Simulation summary

[PBEsol] AuZnGa (F-43m) (remark: without LO-TO splitting): highest zone-center phonon frequency = 157 cm⁻¹
[PBE] scandium indium aluminum nitride (Sc₂InAlN₄) (Cmmm, #65): volume = 11.2 Å³ per atom
[HSE06@PBE] M'-YTaO₄, (010)-plane biaxial strain: +1.2%: calculated smallest direct gap = 6.340 eV [lab value: unstrained YTaO4 (C2/c): band gap 5.0 eV (transmittance)]
[PET-OMat-S (machine-learned potential)] Ni₃O₄ spinel, (001)-plane biaxial strain: +2%: energy relative to the unstrained cell = 1.159 meV/atom, mean in-plane stress, positive in tension = 1.185 GPa
[PBE] Ti2TaPd3Si3 (Amm2), +1.5% shear strain between [010] and [100]: density of states within about 0.2 eV of the Fermi level = 0.492 states/eV per atom, energy relative to the unstrained cell = 1.242 meV/atom, shear stress = 1.745 GPa
[PBEsol] CsAsCl₄ (Cmmm, #65) (remark: doubtful): hole mass (harmonic mean over directions) = 1.307 m_e
[PBEsol] Hf2Ti5N7 (Immm): formation energy = -1.94 eV per atom
[r2SCAN] CoRu₃AgCd₃ intermetallic (P4mm, #99): density of states within about 0.2 eV of the Fermi level = 0.660 states/eV per atom, spin polarisation near the Fermi level = 19.18 %, largest spin moment on one atom = 2.082 μB
[r2SCAN] Fe2Ni3 (I4/mmm): calculated band gap = 0.00 eV
[PET-OMat-S (machine-learned potential)] AgAl intermetallic (P6̄m2, #187): volume = 16.8 Å³ per atom [lab value: AgAl (R-3m): volume 17.18 Å³/atom (diffraction)]
[CHGNet 0.3.0 (machine-learned potential)] lithium bismuth sulfide (LiBiS₂) (P4/mmm, #123), (001)-plane biaxial strain: +1.5%: volume = 22.7 Å³ per atom
[PBEsol] zinc copper silicide (ZnCuSi) (P6̄2m, #189): density of states within about 0.2 eV of the Fermi level = 0.395 states/eV per atom
[rev-vdW-DF2] WVSeTe₃ (P3m1, #156), (0001)-plane biaxial strain: +1.2%: largest spin moment on one atom = 0.872 μB, energy relative to the unstrained cell = 2.884 meV/atom, mean in-plane stress, positive in tension = 1.671 GPa
[r2SCAN] vanadium molybdenum nitride (VMoN₂) (P3̄m1, #164), +3% strain along [0001], no Poisson relaxation: density of states within about 0.2 eV of the Fermi level = 0.502 states/eV per atom, mean Fermi velocity = 4.813 10⁵ m/s, energy relative to the unstrained cell = 20.37 meV/atom, uniaxial stress, positive in tension = 23.14 GPa
[PBEsol] Mg3PAs (Pmm2), +3% biaxial strain in the (001) plane, other dimensions held (remark: without LO-TO splitting): highest zone-center phonon frequency = 350 cm⁻¹
[PBE] TaGeSi (Cm), on the lattice of WGeSi: density of states within about 0.2 eV of the Fermi level = 0.253 states/eV per atom
[PBE] cubic perovskite KMnF₃, at the lattice parameters of RbMnF₃: net magnetic moment = 0.00 μB per atom
[GFN1-xTB (tight binding)] NbSi5C6 (P3m1): volume = 11.7 Å³ per atom
[PW91] TiNbCN (R3m, #160): density of states within about 0.2 eV of the Fermi level = 0.354 states/eV per atom, mean Fermi velocity = 6.066 10⁵ m/s
[PBE] InAl3N2P2 (Pm): density = 3.648 g/cm³, mean distance to the nearest neighbour = 2.085 Å, lattice constant a = 5.926 Å, lattice constant b = 3.520 Å, lattice constant c = 6.241 Å, β of the conventional cell = 92.39 °
[PBEsol] ordered In₀.₆Al₀.₄P (I4̄m2, #119), (001)-plane biaxial strain: -1%: strain normal to the (001) plane = 1.103 %
[PBEsol] strontium lead titanium oxide (SrPbTi₂O₆) (Amm2, #38), (001)-plane biaxial strain: -1%: longest distance from Pb to its first shell of neighbours = 2.490 Å, strain normal to the (001) plane = 1.940 %
[PET-OMAD-S (machine-learned potential)] NiSi3P4 (I-42m), +4.5% uniaxial strain along [110], other dimensions held: energy relative to the unstrained cell = 18.46 meV/atom, uniaxial stress, positive in tension = 7.420 GPa
[PBE+U] RbFe4O5F (C2/m): lattice constant a = 5.652 Å, lattice constant b = 5.672 Å, lattice constant c = 8.635 Å, β of the conventional cell = 90.40 °
[r2SCAN] tetragonal HfO₂, -0.8% uniaxial deformation along [100]: lowest optical phonon at the zone centre (negative if imaginary) = 22.15 cm⁻¹, mean electronic relative permittivity = 4.728, long-wavelength refractive index (mean over directions) = 2.174 [lab value: unstrained HfO2 (phase not stated): electronic permittivity 4 (from refractive index squared), refractive index 1.95 (infrared)]
[MACE-MPA-0 (machine-learned potential)] ruthenium cobalt palladium silicide (Ru₂CoPdSi₈) (P4mm, #99): volume = 14.7 Å³ per atom
[HSE03] Ga₂NCl (P6̄m2, #187): calculated smallest direct gap = 0.912 eV
[r2SCAN] titanium molybdenum germanide (TiMoGe₂) (P6̄m2, #187), (0001)-plane biaxial strain: +2.4%: strain normal to the (0001) plane = -2.612 %
[PBEsol] rhombohedral BaTiO₃ (R3m, #160): calculated smallest direct gap = 2.400 eV [lab value: BaTiO3 (tetragonal, P4mm): smallest direct gap 3.13 eV (single crystal, 298 K, from k^2 extrapolation, optical absorption edge)]
[LAK] tin iron tantalum oxide (Sn₂FeTaO₆) (P4/mmm, #123) (remark: not the ground state): density of states within about 0.2 eV of the Fermi level = 0.029 states/eV per atom, spin polarisation near the Fermi level = -20.48 %, largest spin moment on one atom = 4.193 μB
[r2SCAN] NiAl₅ intermetallic (C2/m, #12), under biaxial strain of +4.5% in the (001) plane, other dimensions fixed (remark: doubtful): energy relative to the unstrained cell = 42.10 meV/atom
[GFN1-xTB (tight binding)] Ga₃P₂As (P3m1, #156) (remark: without LO-TO splitting): highest zone-center phonon frequency = 328 cm⁻¹